First-principles data

When wurtzite Al0.75Sc0.25N doped with Zn on 6.25% of cation sites and charge-compensated by vacancies on 2.08% of the N sites (stress-free, one quasi-random Al33Sc12Zn3N47 cell) is calculated with r2SCAN+rVV10 (remark: not checked against measurements), the a is 3.235 Å and the lattice parameter c is 5.033 Å. When Ni2ZrAl (Fm-3m) is calculated with r²SCAN (remark: the lattice has imaginary phonons at 295 K in one or more functionals), the lattice constant a is 6.084 Å. In the lab, it shows a = 6.123 Å (Cu2MnAl type). When rutile TiO2 with 1 Er for Ti and 1 Ta for Ti in 8 formula units (lowest arrangement found, stress-free, space group Cm, the ideal rutile cell's axes a ≤ b) is calculated with GGA-PBEsol (remark: not checked against measurements), the lattice constant a is 4.692 Å, the cell parameter along the b axis is 4.692 Å, the c is 3.020 Å, the volume per formula unit is 33.22 Å3 and the maximum deviation from 90° of the angles between lattice vectors is 1.8 °. When sphalerite-structure Al0.67Sc0.33N:La (2.08 at.% of cations) (stress-free, one quasi-random Al31Sc16LaN48 cell) is calculated with r2SCAN+rVV10 (remark: not checked against measurements), the a is 4.555 Å. When rutile TiO2 codoped with 1 In_Ti and 1 Sb_Ti per 8 f.u. (lowest arrangement found, stress-free, space group Cm, the ideal rutile cell's axes a ≤ b) is calculated with r2SCAN+rVV10 (remark: not checked against measurements), the lattice constant a is 4.639 Å, the cell parameter along the b axis is 4.639 Å, the c is 3.017 Å, the volume per formula unit is 32.48 Å3 and the maximum deviation from 90° of the angles between lattice vectors is 0.2 °. When GaN:Lu (8.33 cat%), layered hexagonal structure with the layers fixed flat (clamped to the wurtzite phase's (0001) plane at 0% biaxial strain, one quasi-random Ga44Lu4N48 cell) is calculated with LDA (remark: not checked against measurements), the a is 3.195 Å and the lattice parameter c is 5.018 Å. When Re (#194) is calculated with r²SCAN, the lattice constant a is 2.759 Å and the c is 4.460 Å. We ran HSE06 on La–Al co-doped polar o-phase HfO2 (Pca2_1) with La on 3.12% and Al on 3.12% of cation sites, compensated by vacancies on 1.56% of O sites (stress-free, one quasi-random Hf30LaAlO63 cell) (remark: not checked against measurements) and found that its a is 5.246 Å, its unit-cell edge b is 5.027 Å and its lattice parameter c is 5.083 Å. When polar Pca2₁ ZrO2 with cation-site fractions of 3.12% Ga and 3.12% Ta (stress-free, one quasi-random Zr30GaTaO64 cell) is calculated with HSE06 (remark: not checked against measurements), the a is 5.272 Å, the unit-cell edge b is 5.045 Å and the lattice parameter c is 5.073 Å. When layered hexagonal (held flat) AlN (clamped to the wurtzite phase's (0001) plane at +1% biaxial strain) is calculated with LDA (remark: not checked against measurements), the a is 3.119 Å and the lattice parameter c is 4.298 Å. When a (001) superlattice of rutile TiO2 and HfO2 (3 and 3 cation planes in turn, stress-free, space group Pm, the ideal rutile cell's axes a ≤ b) is calculated with r2SCAN+rVV10 (remark: not checked against measurements; functionals give different space groups), the lattice constant a is 4.711 Å, the cell parameter along the b axis is 4.715 Å, the c is 3.089 Å, the volume per formula unit is 34.30 Å3 and the maximum deviation from 90° of the angles between lattice vectors is 0.3 °. We ran r2SCAN+rVV10 on sphalerite-structure Al0.75Sc0.25N:La (4.17 at.% of cations) (stress-free, one quasi-random Al34Sc12La2N48 cell) (remark: not checked against measurements) and found that its a is 4.538 Å. We ran r²SCAN on PtHg2 (#123) (remark: the lattice has imaginary phonons at 295 K in one or more functionals) and found that its lattice constant a is 4.766 Å and its c is 2.951 Å. Experiment gives it a = 4.687, c = 2.913 Å (diffraction). We ran GGA-PBEsol on layered hexagonal (held flat) Al0.67Sc0.33N with B on 8.33% of the cation sites (clamped to the wurtzite phase's (0001) plane at 0% biaxial strain, one quasi-random Al28Sc16B4N48 cell) (remark: not checked against measurements) and found that its a is 3.252 Å and its lattice parameter c is 4.560 Å. When layered hexagonal (held flat) Al0.75Sc0.25N with Ca on 2.08% of the cation sites and Hf on 2.08% of the cation sites (stress-free, one quasi-random Al34Sc12HfCaN48 cell) is calculated with r2SCAN+rVV10 (remark: not checked against measurements), the a is 3.417 Å and the lattice parameter c is 4.283 Å. We ran GGA-PBEsol on wurtzite-structure ZnO ((0001) film at -3% biaxial strain) (remark: not checked against measurements) and found that its a is 3.132 Å and its lattice parameter c is 5.368 Å.